Simulation summary

formula	symmetry	system	measured	functional	mean atomic volume [A^3/atom]
Mg4BrClI6	Cm	-	-	r2SCAN+D3(BJ)	32
AlVO4	C2/m	-	-	PET-MAD-S 1.6 (machine-learned potential)	11
GaAl4N2As3	R3m	-0.75% isotropic strain within the (0001) plane	-	DFT-HSE06	17
TiSi2S6	P-31m	-	-	DFT-PBEsol	17
cubic perovskite BaNbO3	Pm-3m	at p = 15 GPa	BaNbO3 (Pm-3m) at ambient pressure: volume = 13.18 Å³/atom (diffraction)	PET-OMAD-S (machine-learned potential)	13
Zn2Cd3SSe4	Imm2	+0.75% isotropic strain within the (001) plane	-	PET-OMAD-S+D3(BJ) (machine-learned potential)	24
VReP2	P-3m1	-	-	SOGGA	13
Nb5Ni	Cmmm	at p = 20 GPa	Nb5Ni (Fd-3m) at ambient pressure: volume = 16.44 Å³/atom (diffraction)	DFT-r2SCAN	15
MnPd2PtO6	Cmmm	-0.75% isotropic strain within the (001) plane	-	DFT-r2SCAN	11
VZnAl2	I-4m2	-	-	DFT-HSE06	14
CdZn2S2Se	C222	+1.5% biaxial strain in the (001) plane	-	HISS	20
LaCu2ZnHg	F222	-	-	DFT-r2SCAN	20